[r2SCAN meta-GGA] Gd2Co7-type La2Co7: V/N = 15.4 Å3/atom
[r2SCAN+rVV10] monoclinic HgAl2Te4 (space group P2_1/m): V/N = 32.3 Å3/atom
[r2SCAN meta-GGA] tetragonal CoRh2Ir2 (space group P4/nmm): V/N = 13.4 Å3/atom
[r2SCAN+U] CoTcF6 (space group R-3): V/N = 13.1 Å3/atom
[r2SCAN meta-GGA] monoclinic NaIO4 (space group P2/c): V/N = 13.1 Å3/atom [experiment: NaIO4 (I41/a): volume 14.18 Å³/atom (diffraction)]
[r2SCAN+rVV10] monoclinic AcSn2Br7 (space group P2_1): V/N = 35.0 Å3/atom
[HSEsol] BaEr2Se4 (space group Pnma): V/N = 27.5 Å3/atom [experiment: volume 27.92 Å³/atom (100 K, diffraction)]
[r2SCAN+rVV10] tetragonal NH4FeF4 (space group I-4c2): V/N = 8.9 Å3/atom
[r2SCAN meta-GGA] tetragonal BaHg2Tl2 (space group P4_2/mnm): V/N = 30.5 Å3/atom [experiment: volume 29.02 Å³/atom (293 K, diffraction)]
[DFT (PBE)] tetragonal Bi2O3 (space group P-42_1c): V/N = 18.8 Å3/atom [experiment: volume 16.91 Å³/atom (diffraction)]
[r2SCAN meta-GGA] tetragonal K2LaCuNbO7 (space group I4mm): V/N = 13.8 Å3/atom
[r2SCAN+rVV10] LiGdBi (space group Pnma): V/N = 24.7 Å3/atom